r2SCAN predicts that Na2ZnSiO4 [Pna2_1, No. 33] has a static dielectric constant of 7.5.

r2SCAN gives Ca3InP3 [Pnma, No. 62] a static dielectric constant of 17.9.

r2SCAN gives BaMgP2O7 [P2_1/c, No. 14] a static dielectric constant of 7.3.

r2SCAN and r2SCAN+rVV10 gives Rb2Se3 [Cmc2_1, No. 36] a static dielectric constant of 7.6.

r2SCAN predicts that YSc5N6 [C2/m, No. 12] has a static dielectric constant of 63.5.

r2SCAN and r2SCAN+rVV10 gives Hg2TeBr3 [P21/c] a static dielectric constant of 16.9.

r2SCAN predicts that Ca2Ti2O5Se2 [C2/m, No. 12] has a static dielectric constant of 48.0.

r2SCAN gives YAuO2 [R-3m, No. 166] a static dielectric constant of 11.1.

r2SCAN predicts that CaCd2P2 [P-3m1] has a static dielectric constant of 20.2.

r2SCAN+rVV10 and HSE06 predicts that CsGdSiS4 [P2_12_12_1, No. 19] has a static dielectric constant of 8.9.

r2SCAN predicts that Sb5O6(PO4) [P2_12_12_1, No. 19] has a static dielectric constant of 20.9.

r2SCAN predicts that andalusite-type Al2GeO5 (remark: has imaginary modes) has a static dielectric constant of 7.3.

r2SCAN+U and HSE06 predicts that Ba2NbWO6 [Fm-3m] has a static dielectric constant of 24.2.

r2SCAN and r2SCAN+rVV10 predicts that Y5AgSe8 [F-43m, No. 216] has a static dielectric constant of 11.9.

r2SCAN gives LaTaO4 [Cmc21] a static dielectric constant of 47.7. Measurements on LaTaO4 (monoclinic P21/c) find a static permittivity of 21.2 (ceramic, 300 K, infrared reflectivity fit).

r2SCAN+U and HSE06 gives ZnNiF5 [C2/c, No. 15] a static dielectric constant of 7.4.

r2SCAN and r2SCAN+rVV10 gives Na2Pt(OH)6 [P-3, No. 147] a static dielectric constant of 5.9.

r2SCAN gives LiN3 [C2/m, No. 12] a static dielectric constant of 9.2.

r2SCAN and r2SCAN+rVV10 predicts that HgGeSe [Pmn21] has a static dielectric constant of 18.9.

r2SCAN predicts that alpha-NbO2 [I4_1/a, No. 88] has a static dielectric constant of 30.9. In experiments on it, the static permittivity is 28 (low-temperature phase (distorted rutile), in the basal plane, 298 K, IR reflectance oscillator fit).

r2SCAN+U and HSE06 predicts that Cr2F7 [Imma, No. 74] has a static dielectric constant of 5.4.

r2SCAN and r2SCAN+rVV10 gives Cs2PSe5 [P-1, No. 2] a static dielectric constant of 7.2.

r2SCAN predicts that BaAg2MgV2O8 [P-3, No. 147] has a static dielectric constant of 14.6.

r2SCAN gives half-Heusler TiCoSb [F-43m] a static dielectric constant of 29.4.